First-principles data

GeSi2 [No. 141]
functional: DFT-r2SCAN
cell volume per atom: 21 Å³ per atom

indium aluminum gallium oxide In2AlGaO4 [No. 5]
functional: DFT-r2SCAN
cell volume per atom: 16 Å³ per atom

KSnFI2 [No. 11], biaxial ε∥ = -3%, (001) plane
functional: rVV10
cell volume per atom: 31 Å³ per atom

Be2Pb3S3Se2 [No. 166]
functional: HISS
cell volume per atom: 21 Å³ per atom

manganese iron zinc nitride MnFe2ZnN [No. 123], biaxial ε∥ = +1%, (110) plane
functional: r²SCAN+rVV10
cell volume per atom: 11 Å³ per atom

LuFCl2 [No. 15], external pressure of 16 GPa
functional: PET-OMat-S (machine-learned potential)
cell volume per atom: 16 Å³ per atom

lanthanum disilicide [No. 186]
functional: SOGGA
cell volume per atom: 22 Å³ per atom

GaAl3As2BiSb [No. 8]
functional: PBEsol0
cell volume per atom: 26 Å³ per atom

SnSiGe2 [No. 156], external pressure of 4.5 GPa
functional: DFT-r2SCAN
cell volume per atom: 23 Å³ per atom

Ga3Al2P4N [No. 160]
functional: MACE-MPA-0 (machine-learned potential)
cell volume per atom: 19 Å³ per atom

cobalt distannide [No. 140]
functional: MACE-MPA-0 (machine-learned potential)
cell volume per atom: 19 Å³ per atom
measured: volume 18.42 Å³/atom (diffraction)

nickel platinum silicide NiPt3Si8 [No. 221]
functional: vdW-DF2
cell volume per atom: 17 Å³ per atom